{"compound": "AgTlI2", "space_group": "I4/mcm", "system": "+0.5% (001) biaxial strain", "experiment": "unstrained AgTlI2 (I4/mcm): volume = 33.30 Å³/atom (diffraction)", "method": "SevenNet-0 (machine-learned potential)", "V/N [Å³ per atom]": 35.9}
{"compound": "GeSi2N4", "space_group": "Imma", "system": "-1.6% biaxial strain in the (001) plane", "method": "GGA-PBE", "calculated smallest direct gap [eV]": 1.959}
{"compound": "hexagonal close-packed Mo", "experiment": "Mo (Im-3m): band gap = 0 eV (a metal, no gap)", "method": "revPBE", "calculated energy gap [eV]": 0.00}
{"compound": "Ti3HfCN3", "space_group": "Amm2", "system": "+0.75% (100) biaxial strain", "method": "vdW-DF-C09", "V/N [Å³ per atom]": 10.3}
{"compound": "EuAu3Al7", "space_group": "R-3c", "method": "PBE+U", "largest local magnetic moment (spin contribution) [μ_B]": 6.710}
{"compound": "InWO3", "space_group": "Pm-3m", "method": "GGA-PBE", "remark": "doubtful", "DOS within ~0.2 eV of EF [states/eV per atom]": 0.239}
{"compound": "Tm2Fe2CoGa9", "space_group": "Cmcm", "method": "GGA-PBE", "V/N [Å³ per atom]": 15.8}
{"compound": "SnGe", "space_group": "F-43m", "system": "external pressure of 3 GPa", "method": "AM05", "total DOS at the Fermi energy [states/eV per atom]": 0.026}
{"compound": "BiSbTe3", "system": "sheet, +0.75% uniaxial strain in its plane, at right angles to a shortest lattice vector", "method": "DFT-LDA", "IP [eV]": 4.56}
{"compound": "SnSi5C4Ge2", "space_group": "P3m1", "method": "GFN1-xTB (tight binding)", "V/N [Å³ per atom]": 15.1}
{"compound": "Ge3Sn3N8", "space_group": "P-6", "method": "GGA-PBE", "E_f [eV atom⁻¹]": 0.21}
{"compound": "PbSb2O6-type SrSb2O6", "space_group": "P-31m", "system": "-2% uniaxial strain along [0001]", "method": "PBE+D3(BJ)", "strain energy per atom [meV/atom]": 1.456, "σ_uniaxial (tensile > 0) [GPa]": -1.464}
{"compound": "4H-SiC", "method": "non-SCC DFTB (tight binding)", "E − E(R3m) [meV/atom]": 2.34}
{"compound": "Cu2NiWO6", "space_group": "R3", "method": "PBE+U", "DOS within ~0.2 eV of EF [states/eV per atom]": 0.325, "spin polarization P close to the Fermi level [%]": -100, "largest local magnetic moment (spin contribution) [μ_B]": 1.800}
{"compound": "HfSi3O8", "space_group": "P3m1", "system": "in the GeSi3O8 lattice", "method": "HSE06@PBE", "calculated smallest direct gap [eV]": 6.262}
{"compound": "Zn3VN3", "space_group": "P63/mmc", "method": "GGA-PBEsol", "E_f [eV atom⁻¹]": -0.25}
{"compound": "In5AlP6", "space_group": "Cm", "system": "-1.5% uniaxial deformation along [001]", "method": "r2SCAN meta-GGA", "V/N [Å³ per atom]": 24.6}
{"compound": "Ru2PtAg", "space_group": "P3m1", "system": "external pressure of 12 GPa", "method": "r2SCAN meta-GGA", "calculated energy gap [eV]": 0.00}
{"compound": "CdSnMg2O4", "space_group": "Imm2", "method": "MACE-MPA-0 (machine-learned potential)", "V/N [Å³ per atom]": 16.4}
{"compound": "fct PtFe", "method": "GGA-PBEsol", "remark": "without LO-TO splitting", "top zone-centre optical mode [1/cm]": 239}
{"compound": "Te2MoO9", "space_group": "Cmmm", "method": "CHGNet 0.3.0 (machine-learned potential)", "remark": "without LO-TO splitting", "top zone-centre optical mode [1/cm]": 892}
{"compound": "SbVAs2F2", "space_group": "P-6m2", "method": "rev-vdW-DF2", "E_f [eV atom⁻¹]": -0.69}
{"compound": "KPtCoF5", "space_group": "Imma", "method": "PBE+U", "net spin moment [μ_B/atom]": 0.00}
{"compound": "Hf2CoPtSi4", "space_group": "Pm", "system": "+3% (001) biaxial strain", "method": "DFT-LDA", "lattice constant a [angstrom]": 6.179, "b lattice parameter [angstrom]": 3.056, "c [angstrom]": 6.546, "theoretical density [g/cm^3]": 9.717, "⟨dNN⟩ [angstrom]": 2.448, "distance from hafnium to the closest atom in its first coordination shell [angstrom]": 2.614}